Simulation summary

Crystal  Space group  System  Functional  Calculated electronic band gap [eV]  measured
Ca2Cd2SiGe  Imma, orthorhombic  -  HISS+SOC  0.00  -
Ta5Pd2  I4/mmm  -  SOGGA  0.00  -
Cs2NaMoF6  Fm-3m, cubic  -  DFT (PBEsol)  1.90  -
RbHS  Cmcm  at 3 GPa  hybrid DFT (HSE06)  4.41  -
Mg4HfSiO8  F-43m  -  hybrid DFT (HSE06)  6.11  -
BaCdPb  P63/mmc, hexagonal  -  DFT-LDA  0.00  -
Ba2CdB2O6  C2/m, monoclinic  uniaxially strained by +3% along [010], zero transverse strain  evGW0@r2SCAN  5.51  -
delafossite LaCuO2  R-3m  +2% uniaxial strain along [11-20]  DFT (r2SCAN)  2.63  -
AlBiS2  C2/c  -  hybrid DFT (HSE06)  0.00  -
ZnGaAlS2O2  C2, monoclinic  +2% biaxial strain parallel to (001), zero out-of-plane strain  DFT (PBEsol)  1.28  -
BaMgOS  P63mc, hexagonal  -  DD-RSH-CAM  5.76  -
Ag3PS4 (silver orthothiophosphate)  I-42m, tetragonal  -  hybrid DFT (HSE06)  2.15  Ag3PS4 (Pmn21): band gap = 2.43 eV (powder, diffuse reflectance)
B20 PtAl  P213  +3.6% uniaxial strain along [111]  DFT (r2SCAN)  0.00  unstrained PtAl (cubic chiral B20 (FeSi type), P213): band gap = 0 eV (metallic, no gap)
Rb2SnTeO6  R3  on the lattice of K2SnTeO6  hybrid DFT (HSE06)  4.50  -
HfTiMnPd  P4mm, tetragonal  -  hybrid DFT (HSE06)  0.00  -
CsRbPb2F6  Pm, monoclinic  -  DD-r2SCANH  7.25  -
LaAuAs  P63/mmc, hexagonal  -  hybrid DFT (HSE06)  0.00  -
SrLiBi  P-6m2, hexagonal  -  hybrid DFT (HSE06)  0.62  -
Ag2InBSe4  I-4, tetragonal  -  hybrid DFT (HSE06)  1.55  -
A15 Ta3Au  Pm-3n  +1% biaxial strain in the (001) plane  HSE12  0.00  unstrained Ta3Au (A15, Pm-3n): band gap = 0 eV (a metal, no gap)
InB3N4  P-4m2, tetragonal  -  HISS  3.47  -
HgTlInSnBr4  Cm, monoclinic  -  DFT (r2SCAN)  1.54  -
MgCdSc8Zr2  I4/mmm  +1.6% biaxial strain in the (110) plane  HISS  0.00  -
GeSi5  P3m1, trigonal  ε_biax = -2.25% in the (0001) plane  DFT-LDA  0.17  -